{"formula": "RuCoPd2Si8", "sg": "#10", "xc": "PET-OMat-S (machine-learned potential)", "remark": "doubtful: it relaxed to a cell whose proportions differ from the given one's by over 8%", "volume [Å³/atom]": 15.1}
{"formula": "L12 Fe3Ni", "sg": "Pm-3m", "xc": "GGA-PBEsol", "volume [Å³/atom]": 10.9}
{"formula": "GaTaO4", "sg": "Pmc21", "xc": "GGA-PBE", "volume [Å³/atom]": 12.7}
{"formula": "Hg2Zn5S6Te", "sg": "#160", "case": "(0001)-plane biaxial strain: +1%", "xc": "DFT-LDA", "volume [Å³/atom]": 22.0}
{"formula": "W4S7Se", "sg": "#6", "case": "(001)-plane biaxial strain: -2.4%", "xc": "GFN1-xTB (tight binding)", "volume [Å³/atom]": 16.6}
{"formula": "Cu2ZnSnS4 (copper zinc tin sulfide)", "sg": "#82", "case": "(001)-plane biaxial strain: -1.6%", "xc": "PET-OMat-S (machine-learned potential)", "volume [Å³/atom]": 20.1, "experimental value": "unstrained Cu2ZnSnS4 (I-4): volume = 20.02 Å³/atom (293 K, diffraction)"}
{"formula": "TaNb4P5", "sg": "R-3m", "xc": "GGA-PBE", "volume [Å³/atom]": 16.4}
{"formula": "wurtzite HgTe", "sg": "P63mc", "xc": "GGA-PBEsol", "volume [Å³/atom]": 34.8, "experimental value": "HgTe (F-43m): volume = 33.70 Å³/atom (diffraction)"}
{"formula": "V5B2Si", "sg": "I4/mcm", "case": "+1% uniaxial strain along [110]", "xc": "GGA-PBEsol", "volume [Å³/atom]": 11.1, "experimental value": "unstrained V5B2Si (I4/mcm): volume = 11.38 Å³/atom (diffraction)"}
{"formula": "Li2MgTl", "sg": "#225", "xc": "GGA-PBEsol", "volume [Å³/atom]": 18.6, "experimental value": "volume = 19.68 Å³/atom (diffraction)"}
{"formula": "cubic yttria", "sg": "#206", "case": "at 4 GPa", "xc": "SevenNet-0 (machine-learned potential)", "volume [Å³/atom]": 14.9, "experimental value": "Y2O3 (Ia-3) at ambient pressure: volume = 14.89 Å³/atom (diffraction)"}
{"formula": "SbSe3", "sg": "P4/mmm", "xc": "GGA-PBEsol", "volume [Å³/atom]": 23.6}
{"formula": "LiMnF3", "sg": "#148", "case": "(11-20)-plane biaxial strain: -1.5%", "xc": "GGA-PBEsol", "volume [Å³/atom]": 10.8}
{"formula": "Al5PAs4", "sg": "#160", "xc": "GGA-PBEsol", "volume [Å³/atom]": 22.4}
{"formula": "Ni6InAs", "sg": "#123", "case": "(100)-plane biaxial strain: -1.2%", "xc": "GGA-PBE", "volume [Å³/atom]": 12.2}
{"formula": "PtNi3GeSi3", "sg": "Pm", "xc": "GGA-PBEsol", "volume [Å³/atom]": 12.9}
{"formula": "Ru3Ni", "sg": "#36", "case": "under uniaxial strain of -2% in the [001] direction", "xc": "PET-OMat-S (machine-learned potential)", "volume [Å³/atom]": 13.0}
{"formula": "B1 indium(III) nitride", "xc": "PET-MAD-S 1.6 (machine-learned potential)", "volume [Å³/atom]": 12.6, "experimental value": "InN (P63mc): volume = 15.39 Å³/atom (diffraction)"}
{"formula": "TaNbB2", "sg": "Amm2", "case": "+1% uniaxial strain along [100]", "xc": "GGA-PBE", "volume [Å³/atom]": 11.5}
{"formula": "SnSi3C4", "sg": "#215", "case": "under uniaxial strain of +1% in the [111] direction", "xc": "GFN1-xTB (tight binding)", "volume [Å³/atom]": 11.8}
{"formula": "BeCd3S2Se2", "sg": "#156", "case": "(11-20)-plane biaxial strain: +1%", "xc": "PET-OMAD-S (machine-learned potential)", "volume [Å³/atom]": 23.8}
{"formula": "Si5Ge7", "sg": "#8", "case": "at 2 GPa", "xc": "GGA-PBEsol", "volume [Å³/atom]": 21.2}
{"formula": "KBeN", "sg": "Cmce", "xc": "GGA-PBEsol", "volume [Å³/atom]": 13.4}
{"formula": "V3Al2N", "sg": "#213", "case": "(001)-plane biaxial strain: +3%", "xc": "MACE-MPA-0 (machine-learned potential)", "volume [Å³/atom]": 12.7}